## intermetallic Pd₅Au₄Ag₂ (P1̄, no. 2)
GGA-PBEsol results
cell volume per atom: 16 Å3/atom

## BaNaSeF (P4/nmm, no. 129)
HSE06 results
cell volume per atom: 24 Å3/atom

## GaTaO₄ (gallium tantalate) (Pnc2, no. 30)
HSE06 results
cell volume per atom: 11 Å3/atom

## intermetallic YAu (P2₁/m, no. 11)
LDA results
cell volume per atom: 22 Å3/atom
experiment: YAu (Pm-3m): volume 22.54 Å³/atom (diffraction)

## NiSe (P42/mnm)
r²SCAN results
cell volume per atom: 19 Å3/atom
experiment: NiSe (P63/mmc): volume 15.51 Å³/atom (diffraction)

## PtPd₃Se₈ (platinum palladium selenide) (C2/m, no. 12)
r²SCAN+D3(BJ) results
cell volume per atom: 20 Å3/atom

## HgCd₄S₂Se₃ (Cm, no. 8)
Stillinger-Weber (force field) results
cell volume per atom: 27 Å3/atom

## SnSi₄CGe₄ (P1, no. 1)
GGA-PBEsol results
cell volume per atom: 20 Å3/atom

## intermetallic SrPd₃Ag₂ (P6/mmm, no. 191)
BEEF-vdW results
cell volume per atom: 21 Å3/atom

## Ba2SiO4 (P21/m)
r²SCAN+D4 results
cell volume per atom: 17 Å3/atom
experiment: Ba2SiO4 (Pnma): volume 15.84 Å³/atom (diffraction)

## LaS₂ (lanthanum disulfide) (Pnma, no. 62)
r²SCAN results
cell volume per atom: 23 Å3/atom
experiment: volume 22.93 Å³/atom (diffraction)

## Mg2InBi (Pmmn)
r²SCAN results
cell volume per atom: 25 Å3/atom